Simulation summary

| Compound | Space group | Case | Theory | Remark | Result | experiment |
|---|---|---|---|---|---|---|
| YScCu₂Ga₂ | P3̄m1, #164 | P = 9 GPa | vdW-DF3-opt1 | - | D(E) averaged from about 0.2 eV below to about 0.2 eV above E_F 0.497 states/eV per atom | - |
| MnGa₄ | Im3̄m, #229 | P = 8 GPa | r2SCAN | - | D(E) averaged from about 0.4 eV below to about 0.4 eV above E_F 0.237 states/eV per atom; maximum zone-centre vibrational frequency of the computational cell 385.7 cm^-1; largest local spin magnetic moment μ_spin 1.637 μB | MnGa4 (cubic PtHg4 type, Im-3m) at ambient pressure: ordered moment 0.8 μB (for Mn, 1.5 K, neutron powder diffraction) |
| NaNdSe₂ | R3̄m, #166 | - | PBEsol+U | - | largest local spin magnetic moment μ_spin 2.986 μB | - |
| Cu₃AsTe₂Se₂ | C2, #5 | uniaxial strain ∥ [001]: +3%, transverse dimensions constant | PBEsol | - | lowest Γ-point phonon frequency excluding acoustic modes (imaginary reported as negative) 58.89 cm^-1 | - |
| TaMo₂ | Fd3̄m, #227 | - | r2SCAN | - | electrical resistivity at 300 K 76.1 μΩ cm | - |
| Pt₄Si | I4/m, #87 | - | r2SCAN | - | D(E) averaged from about 0.2 eV below to about 0.2 eV above E_F 0.645 states/eV per atom | - |
| MnFeZn₄ | P4/mmm, #123 | - | HSE06 | without LO-TO splitting | highest-frequency Γ mode without LO–TO splitting 220 cm^-1 | - |
| CuGaSeS | Cc | - | r2SCAN | - | bulk modulus B_0 77 GPa | - |